{"formula": "3R-TaSe₂", "case": "at 4 GPa", "xc": "HSE06+D3(BJ)", "calculated band gap Eg [eV]": 0.00, "measured": "TaSe2 (R3m) at ambient pressure: band gap 0 eV (a metal, no gap)"}
{"formula": "Sc2CoGaGe", "sg": "C2/m", "case": "-1.5% uniaxial strain along [100]", "xc": "vdW-DF-cx", "calculated band gap Eg [eV]": 0.00}
{"formula": "Ga₃Al₃Sb₂PAs₃", "sg": "No. 8", "case": "+3% uniaxial strain along [100]", "xc": "SCAN", "calculated band gap Eg [eV]": 1.01}
{"formula": "Ag₇Ga₂", "sg": "No. 164", "case": "-1% uniaxial strain along [0001]", "xc": "TPSS", "calculated band gap Eg [eV]": 0.00}
{"formula": "BaCaTi₂O₆", "sg": "No. 25", "xc": "evGW@r2SCAN", "calculated band gap Eg [eV]": 5.02}
{"formula": "C₅H₄N₂Se₂", "sg": "No. 11", "case": "+2% biaxial strain in the (010) plane", "xc": "r2SCAN+rVV10", "calculated band gap Eg [eV]": 0.00}
{"formula": "PtS", "sg": "No. 84", "case": "+2% biaxial strain in the (100) plane", "xc": "r²SCAN", "calculated band gap Eg [eV]": 0.18, "measured": "unstrained PtS (P42/mmc): optical gap 0.8 eV (298 K)"}
{"formula": "NaBaTiBiO₆", "sg": "No. 216", "case": "+1% biaxial strain in the (001) plane, other dimensions held", "xc": "DD-RSH-CAM", "calculated band gap Eg [eV]": 2.92}